{"compound": "Nb2WMo", "space_group": "P4/mmm", "method": "r2SCAN+SOC", "V/N [Å³/atom]": 17}
{"compound": "orthorhombic CN6O", "space_group": "Pnma", "system": "under 2 GPa pressure", "method": "r2SCAN+D3(BJ)", "V/N [Å³/atom]": 12, "lab value": "CN6O (Pnma) at ambient pressure: volume = 13.58 Å³/atom (150 K, diffraction)"}